DFT results

Compound & Space group & System & Method & Remark & Result & measured \\
\hline
magnesium boron nitride & P4/mmm & biaxially strained by +3% in the (001) plane & r²SCAN0 & - & calculated E_g 1.97 eV & - \\
TiWNbC3 & P3m1 & - & DFT (PBEsol) & - & electronic density of states near the Fermi level (within about 0.2 eV) 0.367 states/eV per atom; G_VRH 214.1 GPa; VRH Young's modulus 526.4 GPa; elastic tensor component C11 600.9 GPa; elastic tensor component C12 162.0 GPa; elastic tensor component C13 209.5 GPa & - \\
chalcopyrite-type LiPN2 & - & - & DFT (PBEsol) & - & m_e* 0.44 m0 & - \\
Na2PdClBr3 & Amm2 & - & vdW-DF3-opt1 & - & m_e* 0.54 m0 & - \\
Na2Zn2GeSn & P-6m2 & - & HSE06 hybrid DFT & - & bulk modulus K 38 GPa & - \\
Sc2RuIn & P4/mmm & - & DFT (PBEsol) & - & V/N 18.8 A^3/atom & volume 19.23 Å³/atom (293 K, diffraction) \\
As2SiO5 & Cmc21 & - & DD-RSH-CAM & - & calculated E_g^dir 6.277 eV & - \\
V3P & Pm-3n & - & DFT (PBEsol) & - & formation energy -0.74 eV per atom & - \\
molybdenum & Im-3m & biaxially strained by +0.8% in the (110) plane & PBEsol+DMFT & - & largest paramagnetic-state d-shell local moment at long times 0.000 μB; max. d-shell μ_inst 1.748 μB; quasi-particle mass in units of the bare band mass 1.103 & - \\
NbPt2Al & P4/mmm & - & SevenNet-0 (machine-learned potential) & - & V/N 15.7 A^3/atom & - \\
ZrMo3C2N2 & Pmmm & - & r2SCAN meta-GGA & - & ρ 8.344 g/cm3; mean NN distance 2.176 angstrom; a 3.104 angstrom; b-axis length 4.478 angstrom; c-axis length 6.173 angstrom; average nearest-neighbor distance at the 6-coordinate Mo site 2.199 angstrom & - \\
SrZn2Ge2 & P-3m1 & - & WC & - & electronic density of states near the Fermi level (within about 0.2 eV) 0.497 states/eV per atom & - \\
HgGa4Sb4Te & R3m & ε_[11-20] = +2%, uniaxial & HSE06 hybrid DFT & - & calculated E_g^dir 0.381 eV; strain-induced change in total energy 2.931 meV/atom; tension-positive uniaxial stress 1.548 GPa & - \\
BaAl2C2 & P-3m1 & - & r2SCAN meta-GGA & - & ρ 4.679 g/cm3; mean NN distance 2.283 angstrom; a 3.553 angstrom; c-axis length 6.988 angstrom; average nearest-neighbor distance at the 18-coordinate Ba site 3.305 angstrom & - \\
sodium niobate & P4mm & - & AM05 & - & formation energy -2.45 eV per atom & NaNbO3 (Pbcm): formation enthalpy -1315.9 kJ/mol (298 K) \\
D019 WCo3 & P63/mmc & - & HSE06 hybrid DFT & doubtful & V/N 11.5 A^3/atom & volume 11.69 Å³/atom (diffraction) \\
CoPt3 & Pm-3m & +3% biaxial strain in the (001) plane, other dimensions held & DFT-LDA & - & electronic density of states near the Fermi level (within about 0.2 eV) 1.606 states/eV per atom; avg. Fermi velocity v_F 2.731 10⁵ m/s; spin polarization near E_F -46.00 %; largest local magnetic moment (spin contribution) 2.092 μB & unstrained CoPt3 (Pm-3m): ordered moment 1.64 μB (for Co, polarized neutron diffraction) \\
Nb4WMo3 & P4/mmm & - & r2SCAN meta-GGA & - & a 3.218 angstrom; c-axis length 12.92 angstrom; ρ 10.47 g/cm3; mean NN distance 2.788 angstrom & - \\
ScBi2O4Br & P4/mmm & - & rev-vdW-DF2 & - & V/N 16.5 A^3/atom & - \\
SnPb2CGe2 & I-4m2 & sheared by +1.8% between the [001] and [110] axes & OFR2 & - & electronic density of states near the Fermi level (within about 0.2 eV) 0.260 states/eV per atom; strain-induced change in total energy 1.285 meV/atom; shear stress 0.606 GPa & - \\
omeiite (OsAs2) & - & - & SevenNet-l3i5 (machine-learned potential) & - & V/N 17.5 A^3/atom & volume 16.82 Å³/atom (diffraction) \\
Al3BP4 & P-4m2 & - & revTPSS & - & V/N 18.2 A^3/atom & - \\
CaPtIn5 & P4/mmm & - & optPBE-vdW & - & V/N 24.9 A^3/atom & - \\
CsCdClBr2 & P21/m & - & WC & - & V/N 33.8 A^3/atom & - \\